First-principles data

hexagonal TlZn3PAs2 in P-6m2, #187 by DFT (r2SCAN) => V/N 21.7 Å³/atom
tetragonal Ba2CaWO6 (barium calcium tungsten oxide) in I4/m, #87, biaxially strained by -3% in the (110) plane by DFT (r2SCAN) (remark: doubtful) => conduction-band effective mass 0.85 m_0
tetragonal YAlO3 (yttrium aluminum oxide) in I4/mcm, #140 by DFT (r2SCAN) => calculated lowest direct bandgap 4.258 eV
trigonal HfMoN2 (hafnium molybdenum nitride) in P-3m1, #164 by SevenNet-l3i5 (machine-learned potential) => Hill-averaged shear modulus GH 97.69 GPa, modulus of elasticity (Hill average) 268.1 GPa, elastic constant C11 441.1 GPa, elastic constant C12 260.7 GPa, elastic constant C13 292.9 GPa, elastic constant C33 633.5 GPa
W3MoSi8 in C2/m by DFT (PBEsol) => minimum first-shell distance around W 2.609 Å, first-shell W bond distance (max.) 2.621 Å
NiAs-type PtSb in P63/mmc by PET-MAD-S 1.6 (machine-learned potential) => V/N 20.9 Å³/atom; vs measured: volume = 20.10 Å³/atom (diffraction)
tetragonal ZrTiO4 (zirconium titanium oxide) in P4/mmm, #123 by DFT (PBEsol) (remark: doubtful) => conduction-band effective mass 2.11 m_0
monoclinic IrPt2NiSi4 (iridium platinum nickel silicide) in Pm, #6, biaxially strained by -3% in the (100) plane by DFT (LDA) => first-shell Ni bond distance (max.) 2.835 Å, (100) out-of-plane strain 3.073 %
Ge5Si3 in P3m1, -0.5% uniaxial strain along [11-20] by PET-OMAD-S (machine-learned potential) => strain-induced change in total energy 0.216 meV per atom, uniaxial stress (+ tensile, − compressive) -0.618 GPa
Nb2Fe3Si in P-3m1 by DFT (PBE) => largest on-site spin moment 1.600 μB
CuPt-ordered AlGaAs2, uniaxially strained by -0.75% along [0001] by DFT (PBE) => V/N 23.6 Å³/atom
C, ultrathin sheet, -3% uniaxial strain along the shortest lattice vector by LCBOP (force field) (remark: without LO-TO splitting) => maximum zone-center phonon frequency (no LO-TO splitting) 1669 1/cm
hexagonal GaInO3 in P63/mmc, #194, P = 6 GPa by DFT (LDA) => conduction-band effective mass 0.21 m_0
antifluorite Rb2Se in Fm-3m, #225 by r²SCAN+D3(BJ) => Hill-averaged shear modulus GH 6.53 GPa, modulus of elasticity (Hill average) 17.28 GPa, elastic constant C11 26.38 GPa, elastic constant C12 11.24 GPa, elastic constant C44 5.92 GPa
trigonal GaAl2P2As in P3m1, #156, biaxially strained by +3% in the (10-10) plane by GW (G₀W₀@PBE) => calculated VBM–CBM gap 1.32 eV
4H-SiC in P63mc, #186, biaxially strained by -3% in the (0001) plane by HSE06@PBE => calculated lowest direct bandgap 4.272 eV; vs measured: unstrained SiC (cubic, F-43m): smallest direct gap = 6.0 eV (300 K)
orthorhombic GaInPAs in Pmm2, #25, biaxially strained by +1% in the (100) plane by PW91 => lowest Γ-point phonon frequency excluding acoustic modes (imaginary reported as negative) 66.75 1/cm
rhombohedral Au5Bi intermetallic in R32, #155 by PW91 => lowest Γ-point phonon frequency excluding acoustic modes (imaginary reported as negative) 25.31 1/cm
KLaHfTiO6 in F-43m, at 2 GPa by DFT (PBEsol) => conduction-band effective mass 0.59 m_0
tetragonal MgCdTe2 (magnesium cadmium telluride) in I-42d, #122 by PBE0 => calculated VBM–CBM gap 3.04 eV
hexagonal Au6CTe in P-6m2, #187 by PET-OMat-S (machine-learned potential) => lowest Γ-point phonon frequency excluding acoustic modes (imaginary reported as negative) -295.0 1/cm
Sn2SeTe in R-3m by DFT (PBEsol) => V/N 29.3 Å³/atom
In3Ga4N7 in R3m by DFT (PBE) (remark: doubtful: it includes the strain energy of another functional's geometry) => formation energy per atom -0.11 eV atom⁻¹
MgAlB2C2 in Pmm2 by revTPSS => V/N 10.6 Å³/atom